Q: What does PBEsol give for the (001) surface of V2Se3 [P-1] (7.8 Å film) (remark: not the ground state)?
A: The net moment is 0.21 μB per atom.

Task: estimate the PBEsol result for nitrogen-site carbon (next to 1 Hf, 4 Ti and 1 Zr) in ordered Hf0.2Zr0.2Ti0.6N [I4mm] (x_C = 10%).
Answer: density of states within about 0.4 eV of the Fermi level 0.383 states/eV per atom

Task: estimate the MS-B86bl result for the (001) surface plane of K2NiF4-type CoK2F4 [I4/mmm] (d_slab = 6.5 Å).
Answer: net moment 0.43 μB per atom

Task: estimate the HSE06 result for Na substituting for Sr in SrY2O4 [Cmcm] (25% Na).
Answer: computed widest gap near the Fermi level 3.638 eV, computed gap between filled and empty levels 0.966 eV, net spin moment of the cell 1 μB and largest spin moment on one atom 0.453 μB
Experimentally, undoped SrY2O4 (Pnma) has a band gap of 6.1 eV (vacuum-ultraviolet reflectance).

Q: What does r²SCAN give for potassium-site strontium (18-fold site) in PdK2O2 [Cmc2_1] (1/12 substitution)?
A: The lattice constant a is 3.189 Å, the lattice constant b is 10.66 Å, the lattice constant c is 9.684 Å, the mean distance from the doped site to its 2 nearest neighbours is 2.461 Å and the change in volume per atom is -0.333 %.

Q: What does PBEsol give for rock-salt GaTe [Fm-3m]?
A: The density of states within about 0.2 eV of the Fermi level is 0.395 states/eV per atom and the mean Fermi velocity is 11.55 10⁵ m/s.

Q: What does PET-OMAD-S (machine-learned potential) give for Zn2Ag8Sc [C2/m]?
A: The lowest optical phonon at the zone centre (negative if imaginary) is 74.64 cm⁻¹.

Task: estimate the optB88-vdW result for yttrium-site calcium (13-fold site) in Y2Mg [P4/mmm] (1/16 substitution).
Answer: density of states within about 0.4 eV of the Fermi level 1.310 states/eV per atom

Task: estimate the PBEsol+DMFT result for nickel-site copper (site 6 of 6) in Ni6Pt3Co5 [P3m1] (x_Cu = 16.7%).
Answer: largest lasting moment of a d shell in the paramagnet 1.315 μB and largest instantaneous moment of a d shell 1.800 μB

Q: What does PBEsol+DMFT give for La3CrO [Pm-3m]?
A: The computed band gap is 0.00 eV.

Task: estimate the r²SCAN result for the (100) surface of Au3In4Sn2 [I-4m2] (7.0 Å film) (remark: doubtful: the cell's symmetry or starting geometry may have kept it from a lower structure).
Answer: work function 4.31 eV

Q: What does vdW-DF-cx give for Al4FeMn3 [P4/mmm]?
A: The density of states within about 0.4 eV of the Fermi level is 0.886 states/eV per atom, the spin polarisation near the Fermi level is -43.86 % and the largest spin moment on one atom is 1.986 μB.

Task: estimate the LDA result for a neutral scandium-site vacancy (site 3 of 3) in ScYN2 [C2] (36 atoms per supercell) (remark: doubtful: the moment doesn't fit the electron count, so bands are partly filled on this k-mesh).
Answer: net spin moment of the cell 1.607 μB and largest spin moment on one atom 0.295 μB

Task: estimate the HSE06+D3(BJ) result for selenium-site arsenic (site 6 of 6) in W3TaSe6Te2 [P3m1] (1/18 substitution).
Answer: substitution energy 1.48 eV

Task: estimate the LDA result for the (110) surface plane of Cr2Mg2O7 [C2/m] (d_slab = 9.9 Å).
Answer: ionization potential 5.13 eV

Q: What does PBEsol give for the (010) surface plane of Zn8Pt2Mn [Immm] (d_slab = 10.5 Å) (remark: not the ground state)?
A: The net moment is 0.30 μB per atom.

Task: estimate the mBEEF result for arsenic-site selenium in ordered In0.25Ga0.75P0.5As0.5 [Amm2] (1/8 substitution) (remark: doubtful: it includes the strain energy of another functional's geometry).
Answer: substitution energy 0.65 eV

Task: estimate the rMS-RPBEl result for Ag2Mo5 [I4/mmm].
Answer: density of states within about 0.4 eV of the Fermi level 0.800 states/eV per atom

Q: What does HSE06 give for CdB2 [P6/mmm]?
A: The computed band gap is 0.00 eV.

Q: What does r²SCAN give for the (11-20) surface plane of AlZr2N [R-3m] (d_slab = 9.6 Å)?
A: The density of states within about 0.2 eV of the Fermi level is 0.437 states/eV per atom.

Task: estimate the r²SCAN result for the (11-20) surface plane of AlSr [R-3m] (d_slab = 4.5 Å).
Answer: work function 2.88 eV

Q: What does r²SCAN give for the (010) surface of CdZn2O3 [Cc] (5.0 Å film)?
A: The computed smallest direct gap is 1.272 eV.

Q: What does rigid-ion Morse (force field) give for the (0001) surface plane of NiGeO3 [R-3] (d_slab = 9.1 Å)?
A: The surface energy is 1.24 J/m².

Q: What does HSE06 give for AgMgSr2 [P4/mmm]?
A: The computed band gap is 0.00 eV.